| Crystal | Symmetry | Case | expt. | Method | Remark | Result |
|---|---|---|---|---|---|---|
| CdMgO3Zn | P3m1 | +0.75% [1-100] uniaxial strain | - | PBE | - | unit-cell parameter a 3.153 Å; lattice parameter c 7.782 Å; ρ 6.233 g/cc; ⟨dNN⟩ 2.189 Å; shortest center-to-vertex distance in the Mg coordination polyhedron 2.147 Å; longest Mg–neighbour distance in the first coordination sphere 2.174 Å |
| AgCu3O2 | Cmce | +2% (001) biaxial strain | - | LDA | - | direction-averaged hole mass mh (harmonic mean) 0.284 m0; ΔE vs. the undeformed cell 1.364 meV atom⁻¹ |
| Nb2O5 | P2/m | - | band gap = 3.1 eV (monoclinic, powder, diffuse reflectance spectroscopy) | HSE06@PBE | - | calculated band gap Eg 3.58 eV |
| AlC4CrTi6 | P-6m2 | - | - | r2SCAN | - | average volume per atom 12.6 Å^3/atom |
| CoIrSi4 | P4/mmm | same cell size and shape as CoNiSi4 | - | PBE | - | mean density of states in a window of roughly ±0.2 eV centred on EF 0.310 states/eV per atom |
| Al4GaN6Y | Cm | +1.5% (100) biaxial strain | - | PBE | - | calculated Eg (direct) 2.810 eV |
| Ge3N8Si2Sn | Pm | +1% (001) biaxial strain | - | PET-OMat-S (machine-learned potential) | - | ΔE vs. the undeformed cell 2.009 meV atom⁻¹; mean biaxial stress (tension positive) 2.546 GPa |
| CGe3Nb2Si2 | Amm2 | - | - | PET-OMat-S (machine-learned potential) | without LO-TO splitting | highest Γ-point phonon frequency 745 cm-1 |